- WRuN2 (space group P3m1, No. 156), P = 10 GPa: r²SCAN mean atomic volume 9.9 Å^3/atom
- alpha-aluminium: LDA mean atomic volume 15.8 Å^3/atom [lab value: volume = 16.60 Å³/atom (diffraction)]
- rock-salt calcium monoselenide (space group Fm-3m, No. 225): MACE-MPA-0 (machine-learned potential) mean atomic volume 26.7 Å^3/atom
- anatase-type stannic oxide: LDA mean atomic volume 13.7 Å^3/atom [lab value: SnO2 (P42/mnm): volume = 11.91 Å³/atom (diffraction)]
- Mg3Zn5O8 (space group Cm), -0.75% biaxial strain in the (100) plane: PET-MAD-S 1.6+D3(BJ) (machine-learned potential) mean atomic volume 11.6 Å^3/atom
- Mg2STe (space group P3m1, No. 156): r²SCAN mean atomic volume 27.7 Å^3/atom
- InGa3P3Sb (space group Pmm2, No. 25), [100] axis strained uniaxially by +1.2%: GFN1-xTB (tight binding) mean atomic volume 24.4 Å^3/atom
- NbGa3 (space group I4/mmm, No. 139): GGA-PBE mean atomic volume 16.1 Å^3/atom [lab value: volume = 15.65 Å³/atom (293 K, diffraction)]
- Ag6ZnSn (space group Pmm2, No. 25), (100) biaxial strain, ε = +2.4%: PET-OMAD-S (machine-learned potential) mean atomic volume 17.5 Å^3/atom
- Ta2NbVO10 (space group Pm), -0.8% biaxial strain in the (001) plane: PET-OMat-S (machine-learned potential) mean atomic volume 13.8 Å^3/atom
- Fe2CrMoO8 (space group C2/m, No. 12): PBE+U mean atomic volume 13.7 Å^3/atom
- Ru5Co (space group P-3m1), -3% biaxial strain in the (0001) plane: GGA-PBE mean atomic volume 12.8 Å^3/atom
- Pt5HgP (space group P4/mmm, No. 123), (001) biaxial strain, ε = +1.2%: GGA-PBE mean atomic volume 16.5 Å^3/atom
- W2MoReS8 (space group Pm, No. 6): PBE+D3(BJ) mean atomic volume 17.6 Å^3/atom
- Ga6P2As3Sb (space group Cm): GFN1-xTB (tight binding) mean atomic volume 24.2 Å^3/atom
- Al2PSb (space group P-4m2, No. 115), [100] axis strained uniaxially by +2.4%: PET-OMat-S (machine-learned potential) mean atomic volume 25.5 Å^3/atom